At the r2SCAN+D3(BJ) level, HfPt2Se5Te (Cm) shows a formation energy of -0.71 eV/atom.
At the PBEsol level, Cd2MnS3 (Imm2) (remark: without LO-TO splitting) shows a highest zone-center phonon of 307 cm-1.
According to MACE-MPA-0 (machine-learned potential), the (111) surface of La3Mg (Pm-3m) (thickness t = 14.5 Å) has a surface energy of 0.62 J/m2.
At the r2SCAN+D3(BJ)-ATM level, Cu substituting for Mg in Mg2Zn3O5 (Imm2) (1 in 6) shows a calculated widest gap near the Fermi level of 0.611 eV and a calculated gap between filled and empty levels of 0.600 eV. Experiment gives Zn0.6Mg0.4O (alloy, wurtzite, P63mc) an optical gap of 4.35 eV (film, 298 K, approximate, excitonic absorption edge, barrier layers, optical transmittance).
According to LDA, SnCSi6 (Pm) has a shear modulus (Hill average) of 68.39 GPa, a Young's modulus (Hill average) of 168.1 GPa, a highest zone-centre vibration of the computed cell of 748.9 cm⁻¹, a Poisson's ratio (Hill average) of 0.229, a Vickers hardness (empirical estimate) of 10.33 GPa and a longitudinal speed of sound in a polycrystal of 7.563 km/s.
According to PBE, N substituting for O (6-fold site) in K2O (P-3) (1 in 9) has a net spin moment of the cell of 1 μB.
According to r2SCAN, SiO2 (C2221) has a lattice constant a of 4.937 Å, a lattice constant b of 8.819 Å, a lattice constant c of 8.217 Å, a density of 2.231 g/cm³, a mean distance to the nearest neighbour of 1.607 Å and a shortest distance between two atoms of 1.602 Å. In experiments on it, a = 5.034, b = 8.755, c = 8.212 Å (diffraction, on the paper's own axes) and the density is 2.26 g/cm³ (α-tridymite).
At the HSEsol level, Sc3AlIn2N6 (Pmm2) (remark: doubtful: it includes the strain energy of another functional's geometry) shows an energy of mixing from ScInN2 and ScAlN2 in the Pmm2 structure of 44.99 meV/atom.
At the RPBE level, an ultrathin sheet of WRe2S6 shows a work function of 3.91 eV.
At the r2SCAN level, the (100) surface of ordered Sc0.6In0.4N (C2/m) (thickness t = 9.2 Å) shows a surface energy of 2.61 J/m2.
At the LDA level, GaBNSb (R3m) shows a density of states within about 0.4 eV of the Fermi level of 0.123 states/eV per atom.
At the PBE+D3(BJ) level, O1-CoO2 (P-3m1) shows a mean Fermi velocity of 1.520 10⁵ m/s.